Formula & Symmetry & Case & experiment & Functional & Remark & Result \\
\hline
NaAgGe$_{2}$H$_{6}$ & Pm, No. 6 & - & - & r²SCAN & - & theoretical density 3.278 g/cm³; ⟨d$_{NN}$⟩ 1.720 Å; cell length a 4.639 Å; lattice parameter b 4.927 Å; unit cell dimension c 6.256 Å; angle β between the conventional lattice vectors a and c 91.49 degrees \\
LaNbSi3 & P63/mmc & - & - & PET-OMAD-S (machine-learned potential) & - & bulk elastic modulus 119 GPa \\
Zr$_{3}$NbN$_{4}$ & Pm$\bar{3}$m, No. 221 & in the unit cell of Ti$_{3}$NbN$_{4}$ & - & HSE06 & - & calculated bandgap 0.00 eV \\
HfNb$_{2}$N & P4/nmm, No. 129 & +2% (001) biaxial strain & - & GGA-PBEsol & - & strain-induced change in total energy 10.82 meV atom⁻¹; average in-plane stress (σ$_{xx}$ + σ$_{yy}$)/2 (tensile > 0) 5.759 GPa \\
Ca$_{2}$MnO$_{3}$ & P$\bar{3}$m1, No. 164 & - & - & r2SCAN+rVV10 & - & maximum spin magnetic moment on a single atom 4.432 μ_B \\
MoVS$_{2}$Se$_{2}$ & P3m1, No. 156 & P = 4 GPa & - & LDA & - & net spin moment 0.04 μB per atom \\
Rh$_{2}$In$_{3}$ & P$\bar{3}$m1, No. 164 & - & - & vdW-DF-cx & - & atomic volume 19.0 Å³/atom \\
D022 titanium trialuminide & - & - & - & revTPSS & - & atomic volume 15.6 Å³/atom \\
Mg$_{2}$Al$_{2}$S$_{2}$Se$_{3}$ & P$\bar{3}$m1, No. 164 & - & - & vdW-DF-C09 & without LO-TO splitting & maximum zone-center phonon frequency (no LO-TO splitting) 563 cm⁻¹ \\
LiCaBr$_{3}$ & R3c, No. 161 & - & - & GGA-PBEsol & - & atomic volume 26.9 Å³/atom \\
HgAl$_{4}$As$_{4}$S & R3m, No. 160 & - & - & GGA-PBEsol & - & conduction-band effective mass 0.11 m_0 \\
ZrAu$_{5}$Sb & P4/mmm, No. 123 & - & - & GGA-PBEsol & - & wavenumber of the lowest-lying optical phonon at the Brillouin zone centre (negative if imaginary) 56.90 cm⁻¹; ab-plane electron-phonon resistivity at 300 K 21.56 micro-ohm cm; phonon contribution to the c-axis resistivity at 300 K 52.13 micro-ohm cm; λ$_{e}$-ph 0.503; electronic mean free path ℓ at 300 K 5.173 nm \\
ordered Hf$_{0.25}$Zr$_{0.75}$C & Cmmm, No. 65 & - & - & r²SCAN & - & intrinsic resistivity at 300 K 17.4 micro-ohm cm \\
SrTa$_{2}$O$_{6}$ (strontium metatantalate) & P$\bar{3}$1m, No. 162 & - & - & GGA-PBEsol & without LO-TO splitting & maximum zone-center phonon frequency (no LO-TO splitting) 753 cm⁻¹ \\
ScHf$_{3}$N$_{4}$ & Pm$\bar{3}$m, No. 221 & - & - & PBEsol+SOC & - & density of states N(E) averaged over approximately E$_{F}$ ± 0.2 eV 0.271 states/eV per atom \\
Ag$_{2}$BeGeSe$_{4}$ & I$\bar{4}$ & - & - & r²SCAN & - & calculated bandgap 1.13 eV \\
Ba$_{2}$La$_{4}$S$_{5}$O$_{3}$ & Cm, No. 8 & - & - & PBEsol+D3(BJ) & doubtful: it includes the strain energy of another functional's geometry & mixing energy relative to BaLa$_{2}$O$_{4}$ and BaLa$_{2}$S$_{4}$ in the Fd$\bar{3}$m structure 7.107 meV atom⁻¹ \\
Pb$_{2}$BiNbO$_{6}$ & R3, No. 146 & - & - & rVV10 & - & atomic volume 16.5 Å³/atom \\
CuIr$_{3}$ & Cmmm, No. 65 & +2.4% uniaxial deformation along [100] & - & PET-OMat-S (machine-learned potential) & - & atomic volume 14.2 Å³/atom \\
CaMg$_{5}$As$_{4}$ & P$\bar{3}$m1, No. 164 & -4.5% biaxial (10$\bar{1}$0) strain at constant perpendicular cell length & - & HSE12 & without LO-TO splitting & maximum zone-center phonon frequency (no LO-TO splitting) 320 cm⁻¹ \\
Mo$_{2}$C (dimolybdenum carbide) & P$\bar{3}$m1, No. 164 & - & - & MACE-MPA-0 (machine-learned potential) & - & atomic volume 12.4 Å³/atom \\
Nb$_{3}$Pd & Pm$\bar{3}$n, No. 223 & - & - & BEEF-vdW & - & bulk elastic modulus 181 GPa \\
Hf$_{3}$Ru$_{2}$Au & P4/mmm, No. 123 & - & - & r²SCAN & - & density of states N(E) averaged over approximately E$_{F}$ ± 0.2 eV 0.442 states/eV per atom \\
Na$_{3}$BiS$_{4}$ & I$\bar{4}$3m, No. 217 & - & - & GGA-PBEsol & doubtful: two programs disagree under PBEsol & wavenumber of the lowest-lying optical phonon at the Brillouin zone centre (negative if imaginary) 75.19 cm⁻¹ \\
In2GaAl3P6 & P31m & - & - & r²SCAN & - & calculated bandgap 1.85 eV \\
LiO (lithium peroxide) & P$\bar{6}$m2, No. 187 & P = 12 GPa & LiO (P63/mmc) at ambient pressure: volume 8.47 Å³/atom (diffraction) & WC & - & atomic volume 7.3 Å³/atom \\
ZnTe (zinc telluride) & P6$_{4}$22, No. 181 & -1.6% uniaxial deformation along [1$\bar{1}$00] & unstrained ZnTe (F-43m): band gap 2.26 eV & HSEsol & - & calculated bandgap 1.34 eV \\
RbCa$_{2}$BO$_{3}$Br$_{2}$ & R32, No. 155 & - & - & LDA & - & atomic volume 27.8 Å³/atom \\
Ag$_{5}$Sn & P$\bar{6}$2m, No. 189 & - & - & r²SCAN & - & atomic volume 18.2 Å³/atom \\
Na$_{3}$Eu$_{2}$BiS$_{6}$ & C2/m, No. 12 & - & - & HSE06 & - & maximum spin magnetic moment on a single atom 6.122 μ_B; mixing energy relative to NaEuS$_{2}$ and NaBiS$_{2}$ in the R$\bar{3}$m structure -2.711 meV atom⁻¹ \\
ordered Mg$_{0.5}$Zn$_{0.5}$SnAs$_{2}$ & I$\bar{4}$, No. 82 & +2% (100) biaxial strain & - & PET-OMat-S (machine-learned potential) & - & atomic volume 27.9 Å³/atom \\
NbWMo$_{2}$ & P4/mmm, No. 123 & - & - & PET-OMAD-S (machine-learned potential) & - & G$_{Hill}$ 90.21 GPa; Hill-averaged Young's modulus 240.9 GPa; single-crystal elastic constant C11 357.4 GPa; single-crystal elastic constant C12 209.5 GPa; single-crystal elastic constant C13 163.7 GPa; single-crystal elastic constant C33 403.2 GPa \\